First-principles data

## GaSe [P-6m2], Bi substituting for Ga (site 1 of 2), 6.25% Bi
PBEsol+D3(BJ) results
calculated maximum bandgap in the neighbourhood of the Fermi energy: 0.724 eV
calculated HOMO-LUMO gap: 0.724 eV
measured: undoped GaSe (layered bulk, P-6m2): band gap = 2.1 eV (photoluminescence)

## Zn3Hg3S4Se2 [Cm], neutral Hg antisite on the Se site (next to 1 Hg and 3 Zn), relative to the pure elements, supercell of 36 atoms
r2SCAN results
remark: doubtful: it includes the strain energy of another functional's geometry
E_f: 3.2 eV

## Tl6SBr4 [P4/mnc], neutral S vacancy, 44-atom cell, from the pure elements
r2SCAN+SOC results
remark: doubtful: it includes the strain energy of another functional's geometry
E_f: 2.6 eV

## Ni2CoSb [P4/mmm], Sn on the Sb site, x_Sn = 25%
r2SCAN results
D(E) averaged from about 0.4 eV below to about 0.4 eV above E_F: 0.881 states/eV per atom

## Ni7TaAs2 [I4/mmm]
MACE-MPA-0 (machine-learned potential) results
remark: without LO-TO splitting
maximum zone-center phonon frequency (no LO-TO splitting): 251 cm^-1

## purple plague (Al2Au) [Fm-3m], vanadium on the Au site, 1 of 8 replaced
BEEF-vdW results
remark: doubtful: it includes the strain energy of another functional's geometry
substitution energy: 2.2 eV

## CuRbCl3 [I4/mmm], neutral vacancy on the Cl sublattice (6-fold site), relative to the pure elements, supercell of 40 atoms
PET-OMat-S (machine-learned potential) results
E_f: 0.9 eV

## RuIrCo [I4mm]
r2SCAN results
D(E) averaged from about 0.4 eV below to about 0.4 eV above E_F: 1.088 states/eV per atom
DOS spin polarization near E_F: -14.89 %
highest spin moment of any atom: 1.779 Bohr magnetons

## NiAs-type TiS, (11-20) surface, thickness t = 4.8 Å
AM05 results
work function Φ: 3.7 eV

## MoWS3Se [P2/m], free-standing 2D crystal, 1 ML
r2SCAN+D3(BJ) results
remark: doubtful
electron affinity (EA): 3.9 eV

## ZnAu4LaMg2 [R-3m], (11-20) surface, thickness t = 4.5 Å
r2SCAN+D3(BJ)-ATM results
remark: doubtful: it includes the strain energy of another functional's geometry
surface energy γ: 1.1 J m⁻²

## CdSb2 [P-3m1], (0001) surface, thickness t = 16.4 Å
r2SCAN results
D(E) averaged from about 0.2 eV below to about 0.2 eV above E_F: 0.540 states/eV per atom